Computed values

According to PBEsol, quasi-harmonic to first order, Th2Ge (I4/mcm) has a mean linear thermal expansion at 300 K by PBEsol of 7.5 10⁻⁶/K, a mean linear thermal expansion from 300 to 1000 K by PBEsol of 7.7 10⁻⁶/K and a mean Grüneisen parameter at 300 K by PBEsol of 1.25.
At the DFT-PBEsol level, Sc2WO6 (P212121) shows an energy of formation of -3.0 eV/atom.
At the DFT-r2SCAN level, potassium hexafluoroplumbate (P-3m1) (remark: without LO-TO splitting) shows a top optical phonon of 518 cm-1.
At the DFT-r2SCAN level, B2 zirconium cobalt (Pm-3m) shows an energy of formation of -0.3 eV/atom. As measured, it has a formation enthalpy of -71.6 kJ/mol (298 K, direct synthesis calorimetry).
According to r²SCAN+rVV10, RbTaOCl4 (P4) has a static permittivity of 8.
At the DFT-PBEsol level, YTcSi (P4/nmm) shows a computed band gap of 0.0 eV.
At the DFT-r2SCAN level, IrBO3 (R-3c) shows a net moment of 0.0 μB/atom.
According to r²SCAN+rVV10, RbTlCl2 (Fm-3m) has a net moment of 0.0 μB/atom.
At the DD-r²SCANH with spin-orbit coupling level, Sr5Mg6Hg4P10 (C2/m) shows a computed band gap of 1.6 eV.
According to DFT-r2SCAN, ferroelectric potassium dihydrogen arsenate has a net moment of 0.0 μB/atom.
At the DFT-r2SCAN level, SrCu2Sn2 (C2/m) shows a share of sunlight that a flat surface absorbs of 46 %, a plasmonic quality −ε1/ε2 at 532 nm of 0.00, a reflectance at 532 nm of 49 % and a transmittance of daylight through a film 10 nm thick of 28 %.
According to DFT-r2SCAN, ZrCu2Zn (Fm-3m) has an energy of formation of -0.2 eV/atom.
According to r²SCAN+rVV10, CsInSiF6 (P3m1) has a net moment of 0.0 μB/atom.
At the r²SCAN, for the best-conducting or the mean polarisation level, Ba2AcNb7O17 (P2/m) (wavelength: 555, thickness: 200) (remark: above a zero of ε1 at 1.40 eV that is too damped to count) shows an energy of the lowest plasmon for the best-conducting or the mean polarisation of 13.73 eV.
According to r²SCAN+rVV10, SrPt2Si2 (P4/nmm) has a computed band gap of 0.0 eV.
According to DFT-r2SCAN, MgAl2HfN4 (R-3m) has a net moment of 0.0 μB/atom.